## (10-10) Ni2CoSi6 surface in #164, 9.8 Å thick film
LDA results
remark: doubtful
D(E) averaged from about 0.2 eV below to about 0.2 eV above EF: 0.296 states/eV per atom

## HfZrTi2Si8 in Cm
GGA-PBEsol results
D(E) averaged from about 0.4 eV below to about 0.4 eV above EF: 0.283 states/eV per atom

## ordered InAs0.25P0.75 in #215
GFN1-xTB (tight binding) results
bulk modulus: 63 GPa

## (010) M'-TaYO4 surface, 11.1 Å thick film
PBE0@PBE results
calculated direct gap Eg,dir: 6.879 eV
experimental value: bulk TaYO4 (C2/c): band gap = 5.0 eV (transmittance)

## (10-11) AgAu4 surface in #166, 9.9 Å thick film
GGA-PBEsol results
D(E) averaged from about 0.2 eV below to about 0.2 eV above EF: 0.304 states/eV per atom

## (11-20) ferroelectric TaLiO3 surface in #161, 5.2 Å thick film
vdW-DF results
remark: doubtful: it includes the strain energy of another functional's geometry
surface energy per unit area: 1.05 J/m2

## Si
r²SCAN results
mean atomic volume: 20.2 Å3/atom
experimental value: volume = 20.02 Å³/atom (diffraction)

## (010) TaZr surface in #65, 7.2 Å thick film
GGA-PBEsol results
surface energy per unit area: 1.83 J/m2